Calculated properties

1. ordered Na₀.₇₅Li₀.₂₅H (space group Pm3̄m): r²SCAN V/N 13 Å³ per atom
2. ordered Ga₀.₇₅Al₀.₂₅Sb (space group Amm2): PET-MAD-S 1.6 (machine-learned potential) V/N 29 Å³ per atom
3. ordered Al₁.₅Ga₀.₅O₃ (space group R3): GGA-PBE V/N 9 Å³ per atom
4. ordered Mg₀.₅Cd₀.₅S (space group R3m): r²SCAN V/N 24 Å³ per atom
5. Y₃Th (space group Pm3̄m): PET-MAD-S 1.6 (machine-learned potential) V/N 32 Å³ per atom
6. NaCl-type LuBi: MACE-MPA-0 (machine-learned potential) V/N 30 Å³ per atom
7. CuNi₁₁Al₄ (space group Pm3̄m): GGA-PBE V/N 11 Å³ per atom
8. LuNi₂B₂C (space group I4/mmm): GGA-PBE V/N 11 Å³ per atom
9. AlInGa2S6 (space group R3): GGA-PBE V/N 19 Å³ per atom
10. Ga₃ScAl₂N₆ (space group P31m): MACE-MPA-0+D3(BJ) (machine-learned potential) V/N 11 Å³ per atom
11. ZrSnO₄ (space group I4₁/amd): rigid-ion Morse (force field) V/N 13 Å³ per atom
12. ordered In₀.₅Al₀.₅P₀.₅Sb₀.₅ (space group R3m): PET-MAD-S 1.6 (machine-learned potential) V/N 27 Å³ per atom
13. InTaO2S2 (space group Cmmm): GGA-PBE V/N 17 Å³ per atom
14. hcp Fe (space group P63/mmc): SevenNet-l3i5 (machine-learned potential) V/N 10 Å³ per atom; vs experiment: Fe (Im-3m): volume = 11.76 Å³/atom (298 K, diffraction)
15. Zn4SO3 (space group P-43m): BLYP V/N 15 Å³ per atom
16. InGaAl2Se6 (space group R3): GGA-PBE V/N 23 Å³ per atom
17. Al₆P₂NAs₃ (space group P31m): rVV10 V/N 20 Å³ per atom
18. monteponite (CdO): SevenNet-0 (machine-learned potential) V/N 14 Å³ per atom; vs experiment: volume = 12.94 Å³/atom (diffraction)
19. ZnGeN2 (space group P21/c): GGA-PBEsol V/N 12 Å³ per atom; vs experiment: ZnGeN2 (Pna21): volume = 11.40 Å³/atom (diffraction)
20. CrRuCuIn (space group P4mm): GGA-PBEsol (remark: not the ground state) V/N 15 Å³ per atom
21. cubic HfO₂: GGA-PBE V/N 11 Å³ per atom; vs experiment: volume = 11.15 Å³/atom (diffraction)
22. ordered In₀.₂₅Al₀.₃₇₅Ga₀.₃₇₅As (space group C2): PET-OMat-S (machine-learned potential) V/N 25 Å³ per atom
23. CrMo₃C₂N₂ (space group P3̄m1): GGA-PBEsol (remark: doubtful) V/N 9 Å³ per atom
24. CsSnI₃ (space group R3̄m): r²SCAN V/N 48 Å³ per atom; vs experiment: CsSnI3 (Pnma): volume = 43.59 Å³/atom (300 K, diffraction)